Calculated properties

With PW91, we obtain for ordered InGa<sub>0.5</sub>Al<sub>0.5</sub>Se<sub>3</sub> [P-6m2] a mean atomic volume of 25.4 A^3/atom.

Calculations on Ba<sub>2</sub>NiNbO<sub>6</sub> [Fm-3m] with PBE+U yield a mean atomic volume of 13.7 A^3/atom.

Calculations on monoclinic CoSb<sub>2</sub> [P2<sub>1</sub>/c] with DFT-PBEsol yield a mean atomic volume of 19.6 A^3/atom.

With DFT-PBE, we obtain for W<sub>2</sub>Co<sub>2</sub>CS [Pmn2<sub>1</sub>] (uniaxial strain ∥ [010]: +1%) a mean atomic volume of 11.5 A^3/atom.

With RPBE, we obtain for Na<sub>2</sub>AlBC<sub>2</sub> [P-6m2] (P = 4 GPa) a mean atomic volume of 12.5 A^3/atom.

Measurements on AgCl (Fm-3m) find a volume of 21.33 Å³/atom (diffraction). Calculations on AgCl [P6<sub>3</sub>/mmc] with r2SCAN+D3(BJ) yield a mean atomic volume of 24.7 A^3/atom.

Calculations on Cd2SbVAs4 [#25] with DFT-r2SCAN yield a mean atomic volume of 27.0 A^3/atom.

Experimentally, unstrained Ca3WO6 (P21/c) has a volume of 12.91 Å³/atom (diffraction). With DFT-PBEsol, we obtain for Ca<sub>3</sub>WO<sub>6</sub> [R-3] (-2% isotropic strain within the (0001) plane) a mean atomic volume of 13.4 A^3/atom.